## trigonal Ge2Ga2Se5 (P-3m1, no. 164)
DFT (LDA) results
mean atomic volume: 21 A^3/atom

## trigonal Au3Ag4Cu2Bi3 (P3m1, no. 156)
DFT-PBEsol results
mean atomic volume: 20 A^3/atom

## rhombohedral Ti2Se3 (R-3m, no. 166)
r2SCAN+rVV10 results
mean atomic volume: 21 A^3/atom

## orthorhombic Ga7N3As3Sb (Imm2, no. 44), uniaxially strained by +1% along [100]
DFT-PBEsol results
mean atomic volume: 18 A^3/atom

## triclinic Ag2MgGeSe2Te2 (P1, no. 1)
PET-MAD-S 1.6 (machine-learned potential) results
mean atomic volume: 29 A^3/atom

## tetragonal CaHfN2 (I4_1/amd, no. 141)
PET-OMAD-S (machine-learned potential) results
mean atomic volume: 13 A^3/atom

## BaSn2Te3 (P-3m1), P-3m1 order with 17% unlike pairs
PET-OMAD-S (machine-learned potential) results
mean atomic volume: 35 A^3/atom

## triclinic AgAu5In4Sb4 (P-1, no. 2), (100) in-plane biaxial strain of +1.5%
DFT-r2SCAN results
mean atomic volume: 24 A^3/atom

## Magnéli phase Ti9O17, (010) in-plane biaxial strain of -1%
DFT-r2SCAN results
mean atomic volume: 10 A^3/atom
experimental value: unstrained Ti9O17 (P-1): volume 10.53 Å³/atom (diffraction)

## trigonal TiMo3Se2Te6 (P3m1, no. 156), (0001) in-plane biaxial strain of -1.5%
r2SCAN+rVV10 results
mean atomic volume: 24 A^3/atom

## tetragonal HfTiCu (P4/nmm, no. 129)
DFT-PBEsol results
mean atomic volume: 16 A^3/atom

## orthorhombic V5B6 (Cmmm, no. 65), (001) in-plane biaxial strain of +1.2%
DFT-PBEsol results
mean atomic volume: 9 A^3/atom

## epsilon-Ti2N (P4_2/mnm, no. 136), uniaxially strained by -4.5% along [001]
DFT-HSE06 results
mean atomic volume: 12 A^3/atom
experimental value: unstrained Ti2N (P42/mnm): volume 12.37 Å³/atom (diffraction)

## tetragonal Mn2Co4AlGe (P4/mmm, no. 123), uniaxially strained by -1.5% along [001]
DFT-PBEsol results
mean atomic volume: 11 A^3/atom

## monoclinic La4PdO7 (C2/m, no. 12), uniaxially strained by -4.5% along [100]
DFT-PBEsol results
mean atomic volume: 15 A^3/atom
experimental value: unstrained La4PdO7 (C2/m): volume 15.51 Å³/atom (diffraction)

## orthorhombic VFeRhPt (Pmmm, no. 47)
DFT (LDA) results
remark: doubtful
mean atomic volume: 13 A^3/atom

## trigonal La9Fe2Sn3 (P-3m1, no. 164)
DFT-r2SCAN results
mean atomic volume: 30 A^3/atom

## tetragonal Cd3Zn2S5 (I-4m2, no. 119)
DFT-PBEsol results
mean atomic volume: 22 A^3/atom

## monoclinic C3IN (P2_1/m, no. 11), at a pressure of 3 GPa
r2SCAN+D3(BJ) results
mean atomic volume: 17 A^3/atom

## NiAg8In5 (Amm2)
DFT-PBEsol results
mean atomic volume: 18 A^3/atom

## cubic Cs2NaIrO6 (Fm-3m, no. 225)
DFT-r2SCAN results
mean atomic volume: 16 A^3/atom

## rhombohedral Pb7S6Se (R-3, no. 148)
DFT-PBEsol results
mean atomic volume: 26 A^3/atom

## tetragonal TiAu4 (I4/m, no. 87), (001) in-plane biaxial strain of -1%
optPBE-vdW results
mean atomic volume: 18 A^3/atom

## trigonal Nb6C (P-31m, no. 162)
HSEsol results
mean atomic volume: 16 A^3/atom